Simulation summary

When unstrained Si (diamond, Fd-3m) is measured, the band gap is 1.14 eV. Within LDA, R8 Si in R-3 (+2% biaxial strain in the (0001) plane) is found to have a calculated band gap of 0.00 eV.
Within PBE0, HfLi4CO6 in C2, #5 is found to have a calculated band gap of 7.02 eV.
When SnSrO3 (orthorhombic perovskite, Pnma) is measured, the band gap is 4.27 eV (indirect). cubic perovskite SnSrO3 was studied in RPBE, where its calculated band gap equals 1.27 eV.
Within PBEsol, MnCo3 in Pm-3m (on the lattice of TiCo3) is found to have a calculated band gap of 0.00 eV.
Within PBE, In2PAs in P-4m2, #115 (at 4 gigapascals) is found to have a calculated band gap of 0.25 eV.
Within HSE06@PBE, BiZrBaNaO6 in I-4m2, #119 is found to have a calculated band gap of 2.80 eV.
cesium lithium copper sulfide (CsLi2CuS2) in P-6m2, #187 was studied in PBEsol, where its calculated band gap equals 0.00 eV.
Measurements on In0.5Ga0.5N (alloy, wurtzite, P63mc) find a band gap of 1.75 eV (film, 295 K, optical absorption). Within GW (G0W0 from PBE), InGaN2 in P3m1 (-1.5% uniaxial strain along [11-20], other dimensions held) is found to have a calculated band gap of 0.88 eV.
As measured, Si3N4 (Fd-3m) has a band gap of 4.8 eV (cubic spinel, powder, soft X-ray absorption and emission spectroscopy). gamma-Si3N4 in Fd-3m, #227 was studied in HSEsol, where its calculated band gap equals 4.66 eV.
As measured, unstrained PbSe0.5Te0.5 (alloy, Fm-3m) has a band gap of 0.3 eV (300 K, optical gap). Within WC, Pb2SeTe in R-3m, #166 (+0.5% isotropic strain within the (0001) plane) is found to have a calculated band gap of 0.56 eV.
Within PBE, Fe6GaBi in P-6m2 is found to have a calculated band gap of 0.00 eV.
Within HSEsol, potassium lithium telluride (KLiTe) in P4/nmm, #129 ((001)-plane biaxial strain: +3%, cell clamped out of plane) is found to have a calculated band gap of 3.08 eV.